Computed values

- Li3TaO4 (P-421m): PET-OMat-S (machine-learned potential) volume 10 Å³ per atom; vs measured: Li3TaO4 (C2/c): volume = 9.43 Å³/atom (293 K, diffraction)
- 15R-SZn, +1.5% biaxial strain in the (0001) plane: PBEsol volume 20 Å³ per atom; vs measured: unstrained SZn (15-layer polytype, R3m): volume = 19.85 Å³/atom (diffraction)
- velikite (Cu2HgS4Sn), -3% biaxial strain in the (001) plane: r2SCAN-L volume 21 Å³ per atom
- Au7In2Ga2 (C2/m): PBEsol volume 19 Å³ per atom
- La3Ag2NiGa2Sn (Imm2): MACE-MPA-0 (machine-learned potential) volume 24 Å³ per atom
- InO4W (Cmmm): r2SCAN volume 12 Å³ per atom
- Cd2HgS2Te (I-4m2): PET-OMat-S (machine-learned potential) volume 30 Å³ per atom
- Al4Ga2PSb5 (P3m1): LDA volume 27 Å³ per atom